1. Fe3Ga (Pm-3n): r2SCAN+rVV10 electronic DOS in a window of about ±0.2 eV centered on the Fermi energy 0.506 states/eV per atom, spin polarisation near the Fermi level -22.02 %, maximum spin magnetic moment on a single atom 2.636 μB; vs observed: Fe3Ga (Fm-3m): ordered moment = 2.18 μB (for Fe, 298 K, site D)
2. rhombohedral LaScP$_2$ (R-3m): SCAN+rVV10 electronic DOS in a window of about ±0.2 eV centered on the Fermi energy 0.090 states/eV per atom
3. orthorhombic LaPd$_4$Ga (Cmmm): GGA-PBEsol electronic DOS in a window of about ±0.2 eV centered on the Fermi energy 0.296 states/eV per atom, arithmetic mean of the Voigt and Reuss shear moduli 49.80 GPa, Hill Young's modulus E$_H$ 133.7 GPa, VRH Poisson's ratio 0.343, v$_L$ (polycrystal) 4.578 km/s, v$_t$ (polycrystal) 2.239 km/s
4. D03 Mn$_3$Si, +0.5% [111] uniaxial strain: v2-sregTM electronic DOS in a window of about ±0.2 eV centered on the Fermi energy 0.558 states/eV per atom, mean carrier speed at the Fermi energy 2.439 10⁵ m/s, spin polarisation near the Fermi level -60.11 %, maximum spin magnetic moment on a single atom 1.473 μB; vs observed: unstrained Mn3Si (Fm-3m): ordered moment = 0.19 μB (single crystal, for Mn, single-crystal neutron diffraction)
5. monoclinic PbBiTe$_3$ (P2$_1$/m), using the GeBiTe$_3$ cell parameters: HSE06 electronic DOS in a window of about ±0.2 eV centered on the Fermi energy 0.372 states/eV per atom
6. tetragonal TaFe$_6$Zn (P4/mmm): GGA-PBEsol electronic DOS in a window of about ±0.2 eV centered on the Fermi energy 0.797 states/eV per atom, spin polarisation near the Fermi level -21.70 %, maximum spin magnetic moment on a single atom 2.170 μB, MAE (positive for easy axis) 0.032 meV per atom, MAE density (easy axis if positive) 0.426 MJ/m³, atomic orbital magnetic moment (most magnetic element) 0.065 μB
7. tetragonal PbTe$_3$ (P4/nmm): GGA-PBEsol electronic DOS in a window of about ±0.2 eV centered on the Fermi energy 0.511 states/eV per atom
8. cubic TaCo$_4$Au (F-43m): TM electronic DOS in a window of about ±0.2 eV centered on the Fermi energy 1.295 states/eV per atom, spin polarisation near the Fermi level -54.48 %, maximum spin magnetic moment on a single atom 1.244 μB
9. orthorhombic RaSr$_2$RhO$_5$ (Immm), using the BaSr$_2$RhO$_5$ cell parameters: HSE06 (remark: doubtful: the k-mesh, or the interpolation on it, may be too coarse) electronic DOS in a window of about ±0.2 eV centered on the Fermi energy 0.108 states/eV per atom
10. rhombohedral Ru$_3$Co$_2$Si$_5$ (R-3m): r²SCAN electronic DOS in a window of about ±0.2 eV centered on the Fermi energy 0.341 states/eV per atom, spin polarisation near the Fermi level 63.97 %, maximum spin magnetic moment on a single atom 0.931 μB
11. 1T-PtSe2 (P-3m1): rev-vdW-DF2 electronic DOS in a window of about ±0.2 eV centered on the Fermi energy 0.284 states/eV per atom, mean carrier speed at the Fermi energy 4.327 10⁵ m/s
12. Au4CuBi4 (I-42m), at 6 GPa: rev-vdW-DF2 electronic DOS in a window of about ±0.2 eV centered on the Fermi energy 0.452 states/eV per atom
13. orthorhombic Co$_2$Cu$_4$AgTi (Pmm2): r²SCAN electronic DOS in a window of about ±0.2 eV centered on the Fermi energy 0.592 states/eV per atom, spin polarisation near the Fermi level -27.31 %, maximum spin magnetic moment on a single atom 1.726 μB
14. Mg4IrPtAl2 (P-6m2), +2% biaxial strain in the (0001) plane: LDA electronic DOS in a window of about ±0.2 eV centered on the Fermi energy 0.501 states/eV per atom
15. hexagonal Mg$_6$MnAs$_2$ (P-62m), +1.5% [0001] uniaxial strain: TM electronic DOS in a window of about ±0.2 eV centered on the Fermi energy 0.524 states/eV per atom, spin polarisation near the Fermi level -56.10 %, maximum spin magnetic moment on a single atom 3.627 μB, energy relative to the unstrained structure 0.791 meV per atom, uniaxial stress (tension positive) 0.690 GPa
16. CoTi2S4 (C2/m), at 2 GPa: HSE06 electronic DOS in a window of about ±0.2 eV centered on the Fermi energy 0.324 states/eV per atom
17. WIrNi4 (F-43m), -0.5% biaxial strain in the (001) plane: OFR2 electronic DOS in a window of about ±0.2 eV centered on the Fermi energy 1.055 states/eV per atom
18. TaW5Mo (Fmm2), -4.5% biaxial strain in the (001) plane: GGA-PBEsol electronic DOS in a window of about ±0.2 eV centered on the Fermi energy 0.444 states/eV per atom, energy relative to the unstrained structure 118.8 meV per atom, average of the two in-plane principal stresses (tension taken as positive) -28.86 GPa
19. cubic Ca$_8$Pd (Fm-3m): r²SCAN (remark: doubtful) electronic DOS in a window of about ±0.2 eV centered on the Fermi energy 0.862 states/eV per atom, VRH Poisson's ratio 0.279, v$_L$ (polycrystal) 4.126 km/s, v$_t$ (polycrystal) 2.286 km/s, θ$_D$ from elastic constants 222.3 K
20. tetragonal VMn$_2$Ge (P4/mmm): GGA-PBEsol electronic DOS in a window of about ±0.2 eV centered on the Fermi energy 0.724 states/eV per atom, mean carrier speed at the Fermi energy 2.297 10⁵ m/s, spin polarisation near the Fermi level -74.13 %, maximum spin magnetic moment on a single atom 0.661 μB
21. Tl2AgSb (Amm2), at 1 GPa: r²SCAN electronic DOS in a window of about ±0.2 eV centered on the Fermi energy 0.307 states/eV per atom, mean carrier speed at the Fermi energy 8.242 10⁵ m/s
22. Nb4B2SnSe (P-6m2): LAK electronic DOS in a window of about ±0.2 eV centered on the Fermi energy 0.348 states/eV per atom
23. L12 TiPd$_3$, -2.4% [111] uniaxial strain: GGA-PBEsol electronic DOS in a window of about ±0.2 eV centered on the Fermi energy 0.545 states/eV per atom, mean carrier speed at the Fermi energy 2.138 10⁵ m/s, energy relative to the unstrained structure 8.820 meV per atom, uniaxial stress (tension positive) -8.118 GPa
24. trigonal Zr$_4$Nb$_5$ (P-3m1), using the Ta$_4$Nb$_5$ cell parameters: HSE06 electronic DOS in a window of about ±0.2 eV centered on the Fermi energy 1.210 states/eV per atom
25. hexagonal SrPtSb (P6$_3$/mmc): rVV10 electronic DOS in a window of about ±0.2 eV centered on the Fermi energy 0.830 states/eV per atom
26. tetragonal Hf$_2$Ge (I4/mcm), -1.6% (110) biaxial strain: r2SCAN+SOC electronic DOS in a window of about ±0.2 eV centered on the Fermi energy 0.369 states/eV per atom, average of the two in-plane principal stresses (tension taken as positive) -4.928 GPa
27. Al3P2Sb (Immm), on the lattice of Al3As2Sb: HSE06 electronic DOS in a window of about ±0.2 eV centered on the Fermi energy 0.199 states/eV per atom
28. orthorhombic MgTiCdGa (Pmmm), -1.5% (010) biaxial strain, out-of-plane dimension fixed: LDA electronic DOS in a window of about ±0.2 eV centered on the Fermi energy 0.453 states/eV per atom, mean carrier speed at the Fermi energy 4.358 10⁵ m/s, energy relative to the unstrained structure 5.592 meV per atom, average of the two in-plane principal stresses (tension taken as positive) -3.713 GPa
29. monoclinic FePt$_2$Pd$_6$ (C2/m): LDA electronic DOS in a window of about ±0.2 eV centered on the Fermi energy 1.141 states/eV per atom, spin polarisation near the Fermi level -5.36 %, maximum spin magnetic moment on a single atom 3.203 μB
30. Sr2HfTiSe6 (P4mm), at 0.5 GPa: WC electronic DOS in a window of about ±0.2 eV centered on the Fermi energy 0.190 states/eV per atom
31. orthorhombic Pd$_3$Al$_5$ (Pmmm): GGA-PBEsol electronic DOS in a window of about ±0.2 eV centered on the Fermi energy 0.283 states/eV per atom, arithmetic mean of the Voigt and Reuss shear moduli 46.44 GPa, Hill Young's modulus E$_H$ 125.9 GPa, VRH Poisson's ratio 0.355, v$_L$ (polycrystal) 5.636 km/s, v$_t$ (polycrystal) 2.672 km/s
32. tetragonal PbZnSe$_2$ (P4/mmm): HSE06 electronic DOS in a window of about ±0.2 eV centered on the Fermi energy 0.262 states/eV per atom